Simulation summary

PBEsol predicts that the (010) orthorhombic SrCaGa2 surface (Amm2) (thickness t = 8.5 Å) has a density of states within about 0.2 eV of the Fermi energy of 0.645 states/eV per atom.

r2SCAN gives a neutral Hf-on-Zr antisite in Hf2ZrCr2N5 (R-3m) (40-atom cell) an avg. 1NN radial relaxation around the defect (+ outward, − inward) of -0.037 Å and a maximum atomic displacement in the host lattice of 0.037 Å.

HSE06 predicts that the (001) monoclinic Rb2ZrCl2I4 surface (C2/m) (thickness t = 6.4 Å) has a calculated minimum direct energy gap of 2.998 eV.

HSE06 gives orthorhombic SrHfO3 (Pnma) a calculated largest gap near E_F of 5.859 eV and a calculated HOMO-LUMO gap of 5.859 eV. Experiment gives SrHfO3 (Pnma) a band gap of 6.1 eV (film, spectroscopic ellipsometry).

rVV10 predicts that a neutral Sn self-interstitial in rhombohedral Sn2HfSiO6 (R3) (calculated in a cell of 40 atoms) has a calculated HOMO-LUMO gap of 0.000 eV.

r2SCAN predicts that a Ga dopant on a W site in hexagonal WRh3 (P63/mmc) (doped with 8.33% gallium) has a density of states within about 0.4 eV of the Fermi energy of 0.665 states/eV per atom.

OFR2 predicts that the (100) tetragonal IrPtNi2Al4 surface (I4mm) (thickness t = 8.1 Å) has a density of states within about 0.2 eV of the Fermi energy of 0.391 states/eV per atom.

r2SCAN predicts that the (110) cubic CaLaCuGa surface (F-43m) (thickness t = 7.7 Å) has a surface energy of 0.85 J/m².

HSE06 gives neutral antisite Ta on the Rh sublattice in rhombohedral Ta3V3Rh2 (R32) (calculated in a cell of 32 atoms) a density of states within about 0.4 eV of the Fermi energy of 0.549 states/eV per atom.

PBEsol+DMFT gives hexagonal VMoN2 (P-6m2) a largest long-lived d-shell local moment in the paramagnetic state of 0.145 μB and a largest instantaneous d-shell magnetic moment of 1.701 μB.

r2SCAN gives Zr substituting for Sc (site 2 of 2) in Sc2InAl2N5 (I4mm) (1 in 10) an a-axis lattice constant of 3.132 Å, a unit-cell parameter c of 21.77 Å, an average nearest-neighbor distance at the 6-coordinate dopant site of 2.220 Å and a ΔV/V (per-atom volumes) of 0.518 %.

BEEF-vdW gives Zr6AgZn (Pm-3) a calculated energy gap of 0.00 eV.

r2SCAN gives orthorhombic TaPt2Pd (Pmmn) a ΔH_f of -0.73 eV per atom.

r2SCAN+D4+SOC gives a neutral Ga self-interstitial in monoclinic Ga8Te4SeS3 (Pm) (relative to the pure elements, supercell of 32 atoms) (remark: doubtful: it includes the strain energy of another functional's geometry) a defect formation enthalpy ΔH_f of 1.68 eV.

PBEsol gives a Pb dopant on a Ni site in δ-Al3Ni2 (1 of 12 replaced) an a-axis lattice constant of 4.069 Å, a unit-cell parameter c of 4.934 Å, an average nearest-neighbor distance at the 11-coordinate dopant site of 2.775 Å and a ΔV/V (per-atom volumes) of 4.926 %.

PBEsol gives a neutral N vacancy in hexagonal Ti3ZnN2 (P63/mmc) (calculated in a cell of 48 atoms) a density of states within about 0.4 eV of the Fermi energy of 0.542 states/eV per atom.

r2SCAN gives triclinic Ba2Sb2AsP3 (P1) a crystallographic density D_x of 4.971 g/cm3, a nearest-neighbor distance averaged over all atoms of 2.589 Å, an a-axis lattice constant of 6.211 Å, a b of 6.428 Å, a unit-cell parameter c of 6.441 Å and a mean bond length at the As site for 2-fold coordination of 2.494 Å.

HSE06 predicts that a neutral Cu interstitial in La6ZrO12 (R-3) (38-atom cell) has a density of states within about 0.4 eV of the Fermi energy of 0.009 states/eV per atom, a total magnetization of the cell of 1 μB and a largest single-site spin moment (m_max) of 0.543 μB.

DD-r2SCANH predicts that an Ag dopant on a Mg site in monoclinic MgAl2GeO6 (C2/c) (1 of 4 replaced) (remark: doubtful) has a calculated largest gap near E_F of 3.537 eV.

LDA predicts that a 2D slab of monoclinic PbGeI4 (C2/m) (2-layer slab) has an electron affinity (EA) of 4.26 eV.

PBEsol gives Sr8Cd2In2SnSi3 (Fmm2) a ΔH_f of -0.42 eV per atom.

r2SCAN predicts that rhombohedral CaAuAlGe (R3m) has an a-axis lattice constant of 4.290 Å, a unit-cell parameter c of 16.16 Å, a crystallographic density D_x of 6.511 g/cm3, a nearest-neighbor distance averaged over all atoms of 2.712 Å and a mean bond length at the Au site for 6-fold coordination of 2.731 Å.

r2SCAN predicts that orthorhombic KSrCaBiO5 (Imm2) has a CBM effective mass of 0.58 m0.

PBEsol predicts that the (11-20) surface of Pb3Sn2STe4 (R3m) (6.7 Å film) has a calculated energy gap of 0.29 eV.